First-principles data

formula  symmetry  system  expt.  theory  remark  result
Zn2GeP2Cl2  C2  -  -  PET-OMat-S+D3(BJ) (machine-learned potential)  -  lowest zone-centre optic mode frequency (negative when imaginary) 65.76 cm⁻¹
hexagonal CrSi2  -  (0001) biaxial strain, ε = -1.5%  -  PBEsol  -  lowest zone-centre optic mode frequency (negative when imaginary) 208.9 cm⁻¹
GaSc4N5  I4/mmm  -  -  SevenNet-l3i5 (machine-learned potential)  -  lowest zone-centre optic mode frequency (negative when imaginary) -74.11 cm⁻¹
Ba2ZrGeO6  I4/mmm  on the lattice of Ba2ZrPbO6  -  PBEsol  -  lowest zone-centre optic mode frequency (negative when imaginary) -120.4 cm⁻¹; direction-averaged optical dielectric constant 5.104; directionally averaged long-wavelength refractive index 2.259; Δn (n_e − n_o) 0.009
LiKTe2  P63/mmc  -  -  AM05  -  lowest zone-centre optic mode frequency (negative when imaginary) -35.36 cm⁻¹
WNbGe2Si2  P4mm  -  -  PET-MAD-S 1.6 (machine-learned potential)  -  lowest zone-centre optic mode frequency (negative when imaginary) 130.6 cm⁻¹
InTe  P-6m2  +1.5% (0001) biaxial strain, out-of-plane dimension fixed  -  PET-OMat-S+D3(BJ) (machine-learned potential)  -  lowest zone-centre optic mode frequency (negative when imaginary) 17.45 cm⁻¹
NaIO2F2  Cmcm  +2.4% biaxial strain in the (010) plane  -  PBEsol  -  lowest zone-centre optic mode frequency (negative when imaginary) 53.39 cm⁻¹; direction-averaged optical dielectric constant 2.705; directionally averaged long-wavelength refractive index 1.645
GaBaGeH  P3m1  -  -  WC  -  lowest zone-centre optic mode frequency (negative when imaginary) 103.8 cm⁻¹
GaIn2Sb3  Imm2  -  -  PET-MAD-S 1.6 (machine-learned potential)  -  lowest zone-centre optic mode frequency (negative when imaginary) 48.14 cm⁻¹
wurtzite ZnO  P63mc  uniaxial strain ε = -2% along [0001]  -  PBE  -  lowest zone-centre optic mode frequency (negative when imaginary) 90.08 cm⁻¹
InLiCs2I6  P4/mmm  -  -  MACE-MPA-0 (machine-learned potential)  doubtful: it relaxed to a cell whose proportions differ from the given one's by over 8%  lowest zone-centre optic mode frequency (negative when imaginary) -29.79 cm⁻¹
β-quartz SiO2  -  -  -  vdW-DF2  -  lowest zone-centre optic mode frequency (negative when imaginary) -68.05 cm⁻¹
Ni3Si  Pm-3m  -  -  PET-OMat-S (machine-learned potential)  -  lowest zone-centre optic mode frequency (negative when imaginary) 191.1 cm⁻¹
AlGa2ScN4  P3m1  external pressure of 8 GPa  -  PBE  -  lowest zone-centre optic mode frequency (negative when imaginary) 90.65 cm⁻¹; direction-averaged optical dielectric constant 5.822
NbP  I41md  +1% biaxial strain in the (001) plane, other dimensions held  -  PBEsol  -  lowest zone-centre optic mode frequency (negative when imaginary) 176.6 cm⁻¹
NiCoFe  I4mm  -  -  PET-OMat-S (machine-learned potential)  -  lowest zone-centre optic mode frequency (negative when imaginary) 146.3 cm⁻¹
CdCaBr4  C2/m  -  -  PET-OMat-S+D3(BJ) (machine-learned potential)  -  lowest zone-centre optic mode frequency (negative when imaginary) 45.19 cm⁻¹
TiCdPr2O6  Fm-3m  -  -  PET-OMat-S (machine-learned potential)  -  lowest zone-centre optic mode frequency (negative when imaginary) -295.5 cm⁻¹
BaSbCl  Cc  +1.5% uniaxial strain along [010]  -  SevenNet-0+D3(BJ) (machine-learned potential)  doubtful: it relaxed to a cell whose proportions differ from the given one's by over 8%  lowest zone-centre optic mode frequency (negative when imaginary) 33.05 cm⁻¹
Al3NP2  P3m1  -  -  PET-OMat-S (machine-learned potential)  -  lowest zone-centre optic mode frequency (negative when imaginary) 90.24 cm⁻¹
In3AsSb2  Imm2  -  -  PBE  -  lowest zone-centre optic mode frequency (negative when imaginary) 41.87 cm⁻¹
K5PS4Cl2  Amm2  -  -  PET-OMAD-S (machine-learned potential)  -  lowest zone-centre optic mode frequency (negative when imaginary) 44.72 cm⁻¹
BaAl2B2O7  R32  -  electronic permittivity = 2.3 (along c, square of the refractive index at the longest measured wavelength)  PBEsol  -  lowest zone-centre optic mode frequency (negative when imaginary) 30.53 cm⁻¹; direction-averaged optical dielectric constant 2.537; directionally averaged long-wavelength refractive index 1.593; Δn (n_e − n_o) -0.087